Computed values

cubic trilithium antimonide was studied in GGA-PBEsol, where its volume equals 17 A^3/atom. In experiments on it, the volume is 17.64 Å³/atom (diffraction).

LaBiOSe2 (P4/nmm, #129) was studied in PET-OMat-S (machine-learned potential), where its volume equals 26 A^3/atom.

rock-salt aluminium arsenide was studied in LDA, where its volume equals 18 A^3/atom. Measurements on AlAs (F-43m) find a volume of 22.67 Å³/atom (diffraction).

Within SevenNet-0 (machine-learned potential), Ni4TiSi3 (R3) (remark: doubtful: it relaxed to a cell whose proportions differ from the given one's by over 8%) is found to have a volume of 12 A^3/atom.

ordered In0.4Ga0.4Al0.2As (Cm, #8) was studied in SevenNet-l3i5 (machine-learned potential), where its volume equals 26 A^3/atom.

Within MACE-MPA-0 (machine-learned potential), CdZnGa4O8 (F-43m) is found to have a volume of 11 A^3/atom.

CoNiAl2 (P4/mmm, #123) was studied in PET-OMat-S (machine-learned potential), where its volume equals 12 A^3/atom.

Within r²SCAN, TaFeBi (F-43m, #216) is found to have a volume of 18 A^3/atom.

Within SevenNet-0 (machine-learned potential), Sr2Pd4BiAsP2 (Amm2, #38) is found to have a volume of 21 A^3/atom.

MgCN2 (magnesium carbodiimide) (C2/m, #12) was studied in GGA-PBEsol, where its volume equals 11 A^3/atom.

Within PET-MAD-S 1.6 (machine-learned potential), PdAuSn8 (C222, #21) is found to have a volume of 25 A^3/atom.

ZnGaAl (R-3m, #166) was studied in GGA-PBEsol, where its volume equals 18 A^3/atom.